Computed values

* MgZnMo2N4 (P-3m1), -1.2% uniaxial strain along [0001]: DFT-PBEsol computed direct gap Eg,dir 1.810 eV
* ordered NaNbSe1.5Te0.5 (P3m1): DFT-HSE06 computed direct gap Eg,dir 1.129 eV
* C6H9N3S2 (P21): GW (G0W0 from r²SCAN) computed direct gap Eg,dir 3.867 eV
* Pb2SnSeTe2 (Immm): DFT-HSE06 computed direct gap Eg,dir 0.537 eV
* C10H12N2O8Se2 (P-1), in the C10H12N2O8S2 lattice: MGGAC computed direct gap Eg,dir 4.398 eV
* InAuMg2S4 (I-42m), biaxially strained by +2% in the (001) plane: DFT-PBEsol computed direct gap Eg,dir 1.083 eV
* ZnInLaTe3 (Cmcm): DFT-r2SCAN computed direct gap Eg,dir 1.461 eV
* K4HgP2 (R-3m), -0.5% biaxial strain in the (11-20) plane: DFT-PBEsol computed direct gap Eg,dir 1.088 eV
* C3H12AlN (R3m): evGW@r²SCAN computed direct gap Eg,dir 10.07 eV
* C2H6Br5SeTa (Cmc2_1): DSH computed direct gap Eg,dir 4.064 eV
* In4Au3AgO8 (R-3m): DFT-HSE06 computed direct gap Eg,dir 1.259 eV
* C10H10Br6IN2P (C2/m), at 3 GPa: r²SCAN+D4 computed direct gap Eg,dir 0.558 eV
* GeS2 (P4_2/nmc), pressure: 3 GPa: HSE06+D3 computed direct gap Eg,dir 2.625 eV, directional harmonic mean hole mass ⟨1/mh*⟩⁻¹ 1.103 m_e
* ordered GeTe0.5S1.5 (C2), ε = +1% along [010], all other strain components zero: HSEsol computed direct gap Eg,dir 2.706 eV, median optical transition energy 5.961 eV
* 3C-SiC (F-43m): GW (G0W0 from r²SCAN) computed direct gap Eg,dir 5.867 eV; vs observed: smallest direct gap = 6.0 eV (cubic, 300 K)
* LaAsO4 (I41/amd): HSEsol computed direct gap Eg,dir 5.983 eV
* Pb5Se2I6 (C2/m), in the Pb5S2I6 lattice: DFT-HSE06 computed direct gap Eg,dir 2.198 eV
* C2Cl16Si6 (P-1), at 4.5 GPa: GAM computed direct gap Eg,dir 4.692 eV
* ordered GaTe0.5Se0.5 (P6_3mc), biaxially strained by +1.6% in the (0001) plane: rev-vdW-DF2 computed direct gap Eg,dir 0.352 eV; vs observed: GaTe0.5Se0.5 (alloy, monoclinic, C2/m): band gap = 1.8 eV (nanostructure, photoluminescence)
* C5H12N2S (P2_1/c), pressure: 2 GPa: GW (G0W0 from PBEsol) computed direct gap Eg,dir 6.304 eV
* ordered Mg0.5Hg0.25Zn0.25S (Cm): DFT-HSE06 computed direct gap Eg,dir 2.406 eV
* ordered In0.75Al0.25As0.5Sb0.5 (P-4m2): DFT-HSE06 computed direct gap Eg,dir 0.558 eV
* C8H12N4 (P-1): PBEsol+D3 computed direct gap Eg,dir 3.005 eV
* ScYCSe (P6_3mc): DFT-HSE06 computed direct gap Eg,dir 1.215 eV